PBE+D3(BJ) predicts that ZrPtS4 (C2/m) (ε_biax = +1.5% in the (100) plane) has a computed E_g (direct) of 0.720 eV.
CHGNet 0.3.0 (machine-learned potential) predicts that ZrNbCN (P4/mmm) (-1% uniaxial deformation along [001]) has an energy difference ΔE with respect to the unstrained lattice of 0.869 meV atom⁻¹ and a σ (uniaxial, tension positive) of -2.423 GPa.
LDA gives ordered Sn0.4Si0.6 (C2/m) (under +3.6% shear between [001] and [010]) an energy difference ΔE with respect to the unstrained lattice of 5.444 meV atom⁻¹ and a σ_shear of 2.000 GPa.
GGA-PBE gives InCrV2O8 (C2/m) (ε_biax = -2% in the (001) plane) a magnetic moment per atom of 0.25 μB/atom.
PET-MAD-S 1.6 (machine-learned potential) gives Mg4GeSiO8 (P3m1) (+1.6% uniaxial strain along [0001]) an energy difference ΔE with respect to the unstrained lattice of 2.634 meV atom⁻¹ and a σ (uniaxial, tension positive) of 4.950 GPa.
HSE predicts that a nanosheet of BiSb3S3Te3 (strained +3% along both in-plane axes) has a computed VBM–CBM gap of 0.97 eV.
GGA-PBE gives HfZrN2 (P3m1) a N(E) within ~0.4 eV of E_F of 0.327 states/eV per atom.
PBE+U gives Rb2V2Al2O7 (P1) an a of 5.797 Å, a cell length b of 5.800 Å and a c lattice constant of 9.146 Å.
GGA-PBEsol predicts that Fe4C (Pm-3m) has a N(E) within ~0.2 eV of E_F of 1.196 states/eV per atom, a spin polarization around the Fermi energy of -38.55 % and a largest single-site spin moment (m_max) of 2.837 μ_B.
GGA-PBE predicts that MoNbN2 (P-6m2) (-0.8% uniaxial deformation along [0001]) has a N(E) within ~0.2 eV of E_F of 0.456 states/eV per atom, an average band velocity magnitude at E_F of 3.948 10⁵ m/s, an energy difference ΔE with respect to the unstrained lattice of 1.133 meV atom⁻¹ and a σ (uniaxial, tension positive) of -4.220 GPa.
WC gives ordered Sn0.25Ge0.75 (P-4m2) an E_f of 0.04 eV atom⁻¹.
PET-MAD-S 1.6 (machine-learned potential) gives In5Sn (R32) a V/N of 26.3 Å³ per atom.
HSE06@PBE predicts that MgZn5O6 (Cm) has a computed VBM–CBM gap of 2.81 eV.
LDA gives a nanosheet of BiInTe3 (remark: doubtful) an ionization potential (IP) of 5.28 eV.
PBE0 predicts that a nanosheet of PbO (strained +0.75% along both in-plane axes) has a computed VBM–CBM gap of 4.04 eV.
PET-OMAD-S (machine-learned potential) gives Ga2CS (P3m1) (remark: without LO-TO splitting) an ω_max(Γ) of 615 1/cm.
SevenNet-0 (machine-learned potential) gives Ni3Cu (Cmmm) a V/N of 11.1 Å³ per atom.
PET-OMat-S (machine-learned potential) predicts that Na3Cr3GeO8 (P2/m) (+2% uniaxial strain along [010]) has a V/N of 11.5 Å³ per atom.
LDA gives Rb2SbNbO6 (Fm-3m) (remark: doubtful: it includes the strain energy of another functional's geometry) an E_f of -2.32 eV atom⁻¹.
MACE-MPA-0 (machine-learned potential) predicts that fresnoite (Ba2TiSi2O8) (under biaxial strain of +4.5% in the (001) plane, other dimensions fixed) has an energy difference ΔE with respect to the unstrained lattice of 46.63 meV atom⁻¹ and a direction-averaged in-plane stress σ_ip (positive for tension) of 10.04 GPa.
GFN1-xTB (tight binding) predicts that NbMo3S7Se (P3m1) (under biaxial strain of +1% in the (0001) plane, other dimensions fixed) (remark: doubtful: it relaxed to a cell whose proportions differ from the given one's by over 8%) has a N(E) within ~0.4 eV of E_F of 0.263 states/eV per atom, an energy difference ΔE with respect to the unstrained lattice of 2.023 meV atom⁻¹ and a direction-averaged in-plane stress σ_ip (positive for tension) of 1.688 GPa.
r²SCAN predicts that 1T-HfS2 (P-3m1) (+3% biaxial strain in the (0001) plane, other dimensions held) has a hole effective mass (harmonic mean over directions) of 0.760 mₑ.
GGA-PBEsol predicts that Cu2AuIn (F-43m) (pressurized to 16 GPa) has a N(E) within ~0.2 eV of E_F of 0.246 states/eV per atom and an average band velocity magnitude at E_F of 13.26 10⁵ m/s.
LDA predicts that Ga3Al3As5Sb (P3m1) has a VRH shear modulus G of 40.55 GPa, a VRH-averaged elastic modulus E of 101.8 GPa, a c11 of 130.0 GPa, a c12 of 45.10 GPa, a c13 of 33.63 GPa and a c33 of 140.0 GPa.
PBE+U gives Ca2VGe2O8 (P4bm) an a of 8.573 Å and a c lattice constant of 5.185 Å.
GGA-PBEsol gives ordered Zn0.5Cd0.5Se0.5Te0.5 (Pmm2) ([010] axis strained by +2%, remaining dimensions unchanged) a hole effective mass (harmonic mean over directions) of 0.141 mₑ, an energy difference ΔE with respect to the unstrained lattice of 2.615 meV atom⁻¹ and a σ (uniaxial, tension positive) of 1.607 GPa.
GGA-PBE gives B2 MnNi (Pm-3m) (ε_biax = -1.2% in the (110) plane) (remark: not the ground state) a magnetic moment per atom of 0.00 μB/atom.
GGA-PBEsol predicts that TiTaGe2 (Amm2) has a lowest zone-center optical phonon frequency (negative if imaginary) of 97.49 1/cm.
SevenNet-0 (machine-learned potential) gives La3LuO6 (R-3) a V/N of 17.3 Å³ per atom.
PBE+D3 gives BiSb3SeTe5 (R3m) (remark: doubtful: it includes the strain energy of another functional's geometry) an E_f of -0.17 eV atom⁻¹.
r²SCAN+D3(BJ) predicts that orthorhombic Sb2Se3 (Pnma) (ε_biax = +1% in the (100) plane) has a V/N of 27.9 Å³ per atom. Experimentally, unstrained Sb2Se3 (Pnma) has a volume of 27.09 Å³/atom (diffraction).
GGA-PBEsol predicts that ordered PtCoGe0.5Si1.5 (Pm) (ε_biax = -2.4% in the (001) plane) has a maximum first-shell Co–neighbour separation r_max of 3.000 Å and a relative change in the (001) interplanar spacing of 2.418 %.